| crystal | space group | case | theory | remark | result | lab value |
|---|---|---|---|---|---|---|
| ordered Hg0.5Zn0.5S | Pmn21, #31 | - | DFT (LDA) | - | ΔH_f -0.58 eV atom⁻¹ | - |
| Cd3Hg2Te5 | R3m | - | PET-OMAD-S+D3(BJ) (machine-learned potential) | - | ΔH_f -0.18 eV atom⁻¹ | - |
| SrCdF4 | Cmc21, #36 | - | DFT-PBEsol | - | ΔH_f -2.99 eV atom⁻¹ | - |
| ZrTiCo6Al4 | I4/mmm | - | DFT-PBEsol | - | N(E) within ~0.4 eV of E_F 0.649 states/eV per atom; spin polarization ratio near the Fermi energy 6.70 %; Hill shear modulus 77.60 GPa; Young's modulus (Voigt–Reuss–Hill average) 204.0 GPa; highest Γ-point phonon frequency of the simulation cell 398.0 1/cm; maximum atom-resolved spin moment 0.432 Bohr magnetons | - |
| ordered Sr1.5Ca0.5AuSb | P-4m2, #115 | - | PET-OMAD-S (machine-learned potential) | - | Hill shear modulus 23.98 GPa; Young's modulus (Voigt–Reuss–Hill average) 60.74 GPa; highest Γ-point phonon frequency of the simulation cell 173.3 1/cm; E_mix (ref. Sr2AuSb and Ca2AuSb, both Fm-3m) 7.702 meV/atom; ν_H 0.267; longitudinal wave velocity of the polycrystalline aggregate 3.296 km/s | - |
| MgScIrPt | F-43m, #216 | - | WC | - | Fermi velocity averaged over the Fermi surface 4.512 10⁵ m/s | - |
| Rh2ZnIn | P4/mmm, #123 | +1% (110) biaxial strain | hybrid DFT (HSE06) | - | N(E) within ~0.2 eV of E_F 0.269 states/eV per atom; Fermi velocity averaged over the Fermi surface 7.531 10⁵ m/s; strain-induced change in total energy 2.935 meV/atom; mean in-plane stress (negative in compression) 3.110 GPa | - |
| LaZn3Si | P4mm | - | vdW-DF3-opt1 | - | N(E) within ~0.2 eV of E_F 0.327 states/eV per atom | - |
| Na3ZnF6 | C2/m | - | DFT (r2SCAN) | without LO-TO splitting | top zone-centre optical mode 477 1/cm | - |
| ordered Sc0.75In0.25N | Pm-3m, #221 | - | DFT-PBEsol | without LO-TO splitting | top zone-centre optical mode 531 1/cm | - |
| orthorhombic CsPbBr3 | Pnma, #62 | [100] axis strained uniaxially by -1.2% | r2SCANh+SOC | - | calculated lowest direct bandgap 3.394 eV | - |
| La5TiIn2N2 | I4/mmm, #139 | - | DFT-PBEsol | - | C44 50.32 GPa; ν_H 0.259; longitudinal wave velocity of the polycrystalline aggregate 4.463 km/s; shear sound speed (polycrystalline) 2.546 km/s; θ_D from the mean sound velocity 292.7 K | - |
| Ba2MnZn2As2O2 | I4/mmm, #139 | -0.5% (001) biaxial strain | DFT-PBEsol | - | minimum optical phonon frequency ω_min at the Γ point (imaginary modes negative) 63.85 1/cm | - |
| GaAlInB2N5 | Cm | - | DFT (r2SCAN) | - | hole effective mass (harmonic mean over directions) 0.953 m_0; highest Γ-point phonon frequency of the simulation cell 997.4 1/cm | - |
| Na2HfF6 | P-31m, #162 | - | DFT (LDA) | - | calculated lowest direct bandgap 7.165 eV | - |
| Al4As3Bi | P-43m | - | DFT (r2SCAN) | - | ΔH_f -0.42 eV atom⁻¹ | - |
| In2Al5P3As4 | R3m, #160 | - | DFT-PBEsol | - | mean atomic volume 23.2 Å³ per atom | - |
| ordered Ba0.5Sr1.5MgSb2 | Cm, #8 | - | DFT-PBEsol | - | electron effective mass 0.31 m_0 | - |
| ordered Ge0.25Sn0.75O | Amm2, #38 | - | hybrid DFT (HSE06) | - | calculated lowest direct bandgap 2.352 eV | - |
| Ti2Al3 | Fdd2, #43 | - | PET-OMAD-S (machine-learned potential) | - | Hill shear modulus 70.28 GPa; Young's modulus (Voigt–Reuss–Hill average) 172.2 GPa; ν_H 0.225; longitudinal wave velocity of the polycrystalline aggregate 7.327 km/s; shear sound speed (polycrystalline) 4.363 km/s; θ_D from the mean sound velocity 571.9 K | - |
| MgO | P42/mnm, #136 | - | DFT (r2SCAN) | - | mean atomic volume 12.3 Å³ per atom | MgO (Fm-3m): volume 9.34 Å³/atom (296 K, diffraction) |
| 2H-WSe2 | P63/mmc, #194 | - | HSE06+D3 | - | calculated lowest direct bandgap 2.039 eV | smallest direct gap 1.62 eV (spectroscopic ellipsometry) |
| alpha-quartz SiO2 | P3221 | +0.5% uniaxial strain along [0001] | DFT-PBEsol | without LO-TO splitting | top zone-centre optical mode 1136 1/cm | unstrained SiO2 (P3221): highest zone-centre phonon 1157 cm⁻¹ (1.5 K, infrared reflectivity fit) |
| SrZnO2 | R-3m | -2% biaxial strain in the (10-10) plane | DFT (r2SCAN) | - | mean atomic volume 18.4 Å³ per atom | unstrained SrZnO2 (Pnma): volume 13.90 Å³/atom (diffraction) |
| Mn3Si | Pm-3m, #221 | - | HISS | doubtful | B_0 57 GPa | - |
| ordered TiS1.5Se0.5 | P-3m1, #164 | - | rVV10 | - | minimum optical phonon frequency ω_min at the Γ point (imaginary modes negative) -87.81 1/cm | - |
| In2Ga2NAs3 | P3m1 | - | DFT (LDA) | - | ΔH_f -0.01 eV atom⁻¹ | - |
| ordered Hg0.25Zn0.75S0.5Te0.5 | P3m1, #156 | - | MACE-MPA-0 (machine-learned potential) | - | B_0 41 GPa | - |
| ordered Rb0.5Cs0.5CdAs | P-3m1, #164 | - | hybrid DFT (HSE06) | - | B_0 27 GPa | - |
| KGaS2 | I4/mcm, #140 | - | PET-MAD-S 1.6 (machine-learned potential) | without LO-TO splitting | top zone-centre optical mode 381 1/cm | - |
| SrPdAs | P63/mmc, #194 | - | HSE12s | - | mean atomic volume 23.7 Å³ per atom | - |
| ZnGaAlSe3Te | P1, #1 | - | DFT (LDA) | - | ΔH_f -0.62 eV atom⁻¹ | - |